crystal; space group; system; method; remark; result; measured
rhombohedral AlInPAs; No. 160; -; PBE+D3; -; min. optical phonon freq. at Γ (imag. as negative) 66.07 cm^-1; -
orthorhombic CsO; No. 71; at 1 gigapascals; PBE; -; "cell parameter a 4.335 Å; cell length b 6.460 Å; unit-cell edge length c 7.551 Å; mass per unit volume 4.677 g/cc; mean nearest-neighbour distance 2.235 Å; shortest Cs nearest-neighbour distance 2.956 Å"; "CsO (orthorhombic, Immm) at ambient pressure: density 4.7 g/cm³; CsO (Immm): a = 4.322, b = 6.43, c = 7.517 Å (diffraction, on the paper's own axes)"
NiPt; P3m1; +1.6% biaxial strain in the (11-20) plane, other dimensions held; PBE; -; magnetic moment per atom 0.50 Bohr magnetons per atom; unstrained Ni0.5Pt0.5 (alloy, Fm-3m): saturation moment per atom 0.22 μB (average moment per atom)
orthorhombic Ni₂FePt; No. 47; -; LAK; not the ground state; magnetic moment per atom 0.00 Bohr magnetons per atom; -
α-WC; -; -; rSCAN; -; formation energy -0.23 eV atom⁻¹; formation enthalpy -40.2 kJ/mol (298 K)
monoclinic Li₄Cl₃Br; No. 12; -; PBEsol; -; "shortest Br nearest-neighbour distance 2.637 Å; longest Br bond length in the first coordination shell 2.648 Å"; -
hexagonal Ni₁₂Tm₂As₇; No. 174; -; PBE; -; average volume per atom 13.7 Å^3/atom; -
cubic AlTlMg₂; No. 216; with the lattice vectors of Mg₂TlIn; PBEsol+D3; doubtful; average electron speed at the Fermi level 9.094 10⁵ m/s; -
rhombohedral Ti₂SnMnO₆; No. 146; with the lattice vectors of MnCoTi₂O₆; PBEsol; -; largest local magnetic moment (spin contribution) 4.188 μB; -
rhombohedral Sn₃Si₂; No. 160; -; RPBE; doubtful: it includes the strain energy of another functional's geometry; formation energy 0.19 eV atom⁻¹; -
cubic Al₄HfBa; No. 216; (111) in-plane biaxial strain of -1%; PBE; -; theoretical E_gap 0.00 eV; -
orthorhombic BN; No. 42; (010) in-plane biaxial strain of -2.4%; rev-vdW-DF2; -; "E_strain 37.32 meV/atom; ⟨σ∥⟩ (tension positive) -29.17 GPa"; -
monoclinic NiPd₄Pt₃Si₈; No. 6; at 9 gigapascals; LDA; -; "cell parameter a 5.417 Å; cell length b 3.431 Å; unit-cell edge length c 11.69 Å; mass per unit volume 9.889 g/cc; mean nearest-neighbour distance 2.365 Å; shortest Ni nearest-neighbour distance 2.303 Å"; -
trigonal AlCuPt; No. 156; at 9 gigapascals; EAM (force field); doubtful: it relaxed to a cell whose proportions differ from the given one's by over 8%; average volume per atom 13.2 Å^3/atom; -
tetragonal HfO₂; No. 137; (100) in-plane biaxial strain of -2.4%; GLLB-SC; -; me* 0.92 m_e; -
trigonal GaInSb₂; No. 156; under +4.5% shear between [112̄0] and [11̄00]; r²SCAN; -; min. optical phonon freq. at Γ (imag. as negative) 33.88 cm^-1; -
tetragonal Hf₂GeSiO₈; No. 82; (110) biaxial strain, ε∥ = +2.4%, ε⊥ = 0; PBEsol; -; ⟨σ∥⟩ (tension positive) 11.57 GPa; -
hexagonal SnCu₃; No. 194; -; r2SCAN+D3(BJ); -; average volume per atom 13.7 Å^3/atom; SnCu3 (Cmcm): volume 14.29 Å³/atom (293 K, diffraction)
tetragonal Ga₃As₂Sb; No. 119; -; PBEsol; -; "mass per unit volume 5.363 g/cc; mean nearest-neighbour distance 2.508 Å; cell parameter a 4.132 Å; mean Ga-site bond distance (CN = 4) 2.527 Å"; -
rock-salt NaH; -; (001) in-plane biaxial strain of +2%; PET-OMat-S (machine-learned potential); -; min. optical phonon freq. at Γ (imag. as negative) 417.3 cm^-1; -
triclinic SiGe₃N₄O₂; No. 1; -1.6% strain applied along the [010] axis; PBE0@PBE; -; theoretical E_gap 5.39 eV; -
orthorhombic Ga₄CoTh; No. 63; -; PBEsol; -; theoretical E_gap 0.00 eV; band gap 0 eV (metallic, no gap)
C40 WSi₂; -; -; PBE; -; formation energy -0.26 eV atom⁻¹; WSi2 (I4/mmm): formation enthalpy -22.168 kcal/mol (298 K)
In2PAs; P-4m2; at 0.5 GPa; PBEsol; -; min. optical phonon freq. at Γ (imag. as negative) 54.68 cm^-1; -